DFT results

Q: What does DFT (PBEsol) give for AlPtBa [#187]?
A: The electronic DOS in a window of about ±0.4 eV centered on the Fermi energy is 0.781 states/eV per atom.

Q: What does r2SCAN+D3(BJ) give for Zr2S2SeTe [Cm]?
A: The electronic DOS in a window of about ±0.4 eV centered on the Fermi energy is 0.185 states/eV per atom.

Q: What does DFT (PBEsol) give for NiCoFe<sub>2</sub>Mn<sub>2</sub> [#99] (m/n superlattice, m = 2, n = 2)?
A: The magnetic moment is 2.00 μ_B/atom.

Q: What does RPBE give for Nb<sub>2</sub>Zr<sub>2</sub>TaHfN<sub>6</sub> [#156] (m/n superlattice, m = 1, n = 1)?
A: The electronic DOS in a window of about ±0.4 eV centered on the Fermi energy is 0.390 states/eV per atom.

Q: What does PBE0@PBE give for a sheet of HfSe2 (two layers, parallel, Se over Se)?
A: The calculated electronic band gap is 1.85 eV.

Q: What does HSE06@PBE give for a sheet of In2SeS (two layers, parallel, Se over a hollow) (remark: doubtful)?
A: The E<sub>vac</sub> − E<sub>CBM</sub> is 4.63 eV.

Q: What does DFT (PBE) give for wurtzite AlN [P63mc]?
A: The ⟨ε<sub>∞</sub>⟩ is 4.474, the direction-averaged n(0) is 2.115 and the double refraction (n<sub>e</sub> − n<sub>o</sub>) is 0.052.
Measurements on it find an electronic permittivity of 4.6 and a refractive index of 2.1 (infrared).

Task: estimate the DFT (PBEsol) result for magnesium arsenide (Mg<sub>3</sub>As<sub>2</sub>) [#224].
Answer: cell volume per atom 23.4 Å³/atom
Measurements on it find a volume of 22.70 Å³/atom (diffraction).

Q: What does PBE+D3 give for sodium metasilicate (Na<sub>2</sub>SiO<sub>3</sub>) [#36]?
A: The formation energy from the elements is -2.47 eV/atom.
Experiment gives Na2SiO3 (Cmc21) a formation enthalpy of -1526 kJ/mol (298 K).

Task: estimate the PET-OMAD-S (machine-learned potential) result for AgPtCuAl [P4/mmm] (2 + 2 superlattice).
Answer: cell volume per atom 14.2 Å³/atom

Q: What does DFT (PBEsol) give for CdZnTe<sub>2</sub> [#156] (m/n superlattice, m = 1, n = 1)?
A: The calculated electronic band gap is 0.53 eV.

Task: estimate the PET-OMat-S (machine-learned potential) result for Pt<sub>3</sub>Sb [#139].
Answer: formation energy from the elements -0.18 eV/atom